Simulation summary

AsP in #12 (0.5 GPa) was studied in PET-OMAD-S (machine-learned potential), where its volume equals 21.1 Å³/atom. Within LDA, Cu$_{3}$ScAl$_{2}$Se$_{6}$ (copper scandium aluminum selenide) in #5 (remark: doubtful: it includes the strain energy of another functional's geometry) is found to have an energy of formation of -0.68 eV/atom. Sr2CuO3 in Immm (+3% biaxial strain in the (100) plane) was studied in r²SCAN, where its calculated band gap equals 0.00 eV. When unstrained Sr2CuO3 (single-chain cuprate, Immm) is measured, the band gap is 1.5 eV. C$_{6}$H$_{14}$Fe$_{2}$N$_{4}$O$_{4}$Se$_{2}$ in #2 was studied in r2SCAN+D3(BJ), where its energy of formation equals -0.22 eV/atom. Within N12, SrFe2O6 in P63/mcm (remark: not the ground state) is found to have a lowest optical phonon at the zone centre (negative if imaginary) of -138.9 cm⁻¹. Ca$_{3}$MgMo$_{4}$O$_{16}$ (calcium magnesium molybdenum oxide) in #5 ([001], [010] shear strain component = +4.5%) was studied in GGA-PBEsol, where its energy relative to the unstrained cell equals -0.459 meV/atom and its shear stress equals -0.035 GPa. Within HSE, Al4W2Mo3 in P-3m1 is found to have a calculated band gap of 0.00 eV. Within GGA-PBEsol, cubic Laves phase ScNi$_{2}$ (2.5 GPa) is found to have a volume of 13.0 Å³/atom. When ScNi2 (Fd-3m) at ambient pressure is measured, the volume is 13.84 Å³/atom (diffraction). Co2AlSi2 in P-3m1 (-3% biaxial strain in the (0001) plane) was studied in MACE-MPA-0 (machine-learned potential), where its volume equals 11.9 Å³/atom. Within MACE-MPA-0 (machine-learned potential), intermetallic CoNi$_{2}$ in #164 is found to have an energy of formation of 0.00 eV/atom. LiNbF6 in R-3 was studied in SevenNet-l3i5 (machine-learned potential) (remark: doubtful), where its shear modulus (Hill average) equals 18.06 GPa, its Young's modulus (Hill average) equals 44.42 GPa, its elastic constant C11 equals 50.21 GPa, its elastic constant C12 equals 14.22 GPa, its elastic constant C13 equals 17.69 GPa and its elastic constant C33 equals 46.95 GPa. Within r²SCAN, intermetallic Fe$_{2}$CoMn$_{3}$ in #10 (remark: not the ground state; doubtful) is found to have a density of states within about 0.2 eV of the Fermi level of 1.373 states/eV per atom. Within GW (G0W0 from HSE06), LiZn$_{2}$ScO$_{4}$ (lithium zinc scandium oxide) in #40 is found to have a calculated band gap of 5.04 eV. intermetallic PtNi$_{6}$Au in #123 was studied in LDA, where its net moment equals 0.48 μB/atom. Na$_{2}$BaSrB$_{2}$O$_{6}$ in #8 (under biaxial strain of +1% in the (100) plane) was studied in HSE, where its calculated band gap equals 5.35 eV. Au2AsPS8 in P-4 was studied in MACE-MPA-0 (machine-learned potential), where its shear modulus (Hill average) equals 8.92 GPa, its Young's modulus (Hill average) equals 22.86 GPa, its elastic constant C11 equals 48.51 GPa, its elastic constant C12 equals 1.21 GPa, its elastic constant C13 equals 12.32 GPa and its elastic constant C33 equals 18.42 GPa. intermetallic Co$_{2}$AlCu in #99 was studied in LDA, where its orbital moment of the most magnetic element equals 0.055 μB. BeCd$_{2}$Se$_{2}$Te in #156 (fixed BeZn$_{2}$Se$_{2}$Te cell) was studied in GGA-PBEsol, where its hole mass (harmonic mean over directions) equals 0.259 m_e. CsTcF6 in R-3m (+3% biaxial strain in the (0001) plane) was studied in r²SCAN, where its calculated band gap equals 0.00 eV. PtVGeSi in P4mm (on the lattice of PtNiGeSi) was studied in GGA-PBEsol, where its density of states within about 0.2 eV of the Fermi level equals 0.700 states/eV per atom and its mean Fermi velocity equals 2.841 10⁵ m/s. Within PET-OMAD-S (machine-learned potential), SrCu$_{4}$Sb$_{4}$ (strontium copper antimonide) in #87 is found to have a volume of 21.5 Å³/atom. intermetallic LiIrNiGa in #216 was studied in r2SCAN-L, where its energy of formation equals -0.38 eV/atom. Within GGA-PBEsol, intermetallic WCo$_{2}$Cu in #139 is found to have an elastic constant C13 of 239.5 GPa, an elastic constant C33 of 375.0 GPa, an elastic constant C44 of 165.3 GPa, a Poisson's ratio (Hill average) of 0.314, a longitudinal speed of sound in a polycrystal of 5.772 km/s and a transverse speed of sound in a polycrystal of 3.006 km/s. Within r²SCAN, VMo5N3 in P3m1 is found to have a density of 9.017 g/cm³, a mean distance to the nearest neighbour of 2.112 Å, a lattice constant a of 2.870 Å, a lattice constant c of 14.78 Å and a mean distance from the V site to its 3 nearest neighbours of 2.014 Å. Within HSE, intermetallic ZrPd$_{6}$Ga in #38 (under biaxial strain of +1.5% in the (001) plane) is found to have a density of states within about 0.4 eV of the Fermi level of 0.219 states/eV per atom. ZnHfO$_{3}$ (zinc hafnium oxide) in #148 (6 GPa) was studied in mBJ (remark: doubtful), where its hole mass (harmonic mean over directions) equals 1.950 m_e. Within GGA-PBEsol, SrZn2Sb2 in P-3m1 (+2.4% uniaxial strain along [1-100]) is found to have a density of states within about 0.2 eV of the Fermi level of 0.057 states/eV per atom, an energy relative to the unstrained cell of 3.426 meV/atom and a uniaxial stress, positive in tension of 1.783 GPa. Zn$_{3}$Pb$_{5}$Se$_{4}$Te$_{4}$ in #8 was studied in r²SCAN, where its hole mass (harmonic mean over directions) equals 0.540 m_e and its median energy of the optical transitions equals 3.692 eV. zinc germanium phosphide in #25 was studied in GGA-PBEsol (remark: doubtful: the gap is so narrow that the bands may be crossed or inverted), where its calculated band gap equals 0.12 eV. When ZnGeP2 (chalcopyrite, I-42d) is measured, the band gap is 2.2 eV (0 K, direct). Within WC, Cd3Zn8 in C2/m is found to have a calculated band gap of 0.00 eV. Within PBEsol+DMFT, Co3P4 in Immm is found to have a largest lasting moment of a d shell in the paramagnet of 0.157 μB, a largest instantaneous moment of a d shell of 1.378 μB and a mass enhancement of the quasiparticles of 1.285. Within HSE, germanium in #166 is found to have a calculated band gap of 0.00 eV.